Computed values

In experiments on unstrained MgLa2TiO6 (P21/c), the volume is 12.10 Å³/atom (diffraction). Within MACE-MPA-0+D3(BJ) (machine-learned potential), double perovskite MgLa$_2$TiO$_6$ (uniaxial [100] strain of +1%) is found to have a V/N of 12.3 Å3/atom.
In experiments on Ru (P63/mmc), the volume is 13.55 Å³/atom (diffraction). Ru (elemental ruthenium) [No. 225] was studied in DFT-PBE, where its V/N equals 13.8 Å3/atom.
Experimentally, Li2Te (Fm-3m) at ambient pressure has a volume of 22.93 Å³/atom (diffraction). antifluorite dilithium telluride (at p = 0.5 GPa) was studied in r²SCAN+D3(BJ), where its V/N equals 22.1 Å3/atom.
Measurements on LaAg (Pm-3m) find a volume of 26.58 Å³/atom (diffraction). Within PET-OMAD-S (machine-learned potential), CsCl-type LaAg is found to have a V/N of 26.7 Å3/atom.
Measurements on BP (F-43m) find a volume of 11.68 Å³/atom (diffraction). Within rev-vdW-DF2, BP (boron monophosphide) [No. 187] is found to have a V/N of 15.9 Å3/atom.
Within DFT-PBE, KAgPbN$_2$ [No. 115] is found to have a V/N of 23.3 Å3/atom.
K$_2$ZrWO$_6$ [No. 123] was studied in DFT-r2SCAN, where its V/N equals 13.3 Å3/atom.
RbTlTe [No. 62] was studied in DFT-PBEsol, where its V/N equals 40.8 Å3/atom.
In the lab, LaB6 (Pm-3m) shows a volume of 10.26 Å³/atom (diffraction). LaB$_6$ (lanthanum hexaboride) [No. 221] was studied in PET-MAD-S 1.6 (machine-learned potential), where its V/N equals 10.4 Å3/atom.
AlBP$_2$ [No. 156] was studied in DFT-PBE, where its V/N equals 16.2 Å3/atom.
Within revPBE, FeAu$_7$ [No. 229] is found to have a V/N of 17.8 Å3/atom.
Within SevenNet-0+D3(BJ) (machine-learned potential), Sc$_2$AsPO$_8$ [No. 119] (uniaxial [100] strain of +3%) is found to have a V/N of 11.4 Å3/atom.
In experiments on unstrained RbCl (Fm-3m), the volume is 35.60 Å³/atom (diffraction). Within DFT-PBE, B1 rubidium chloride (+3% (001) biaxial strain) is found to have a V/N of 39.4 Å3/atom.
Si2GeSn [P3m1] was studied in DFT-r2SCAN, where its V/N equals 24.3 Å3/atom.
YLu3Ni4Sb4 [P-43m] (at 12 GPa) was studied in DFT-r2SCAN, where its V/N equals 18.5 Å3/atom.
In experiments on HgSe (F-43m), the volume is 28.15 Å³/atom (diffraction). Within DFT-r2SCAN, tiemannite (mercury(II) selenide) is found to have a V/N of 29.7 Å3/atom.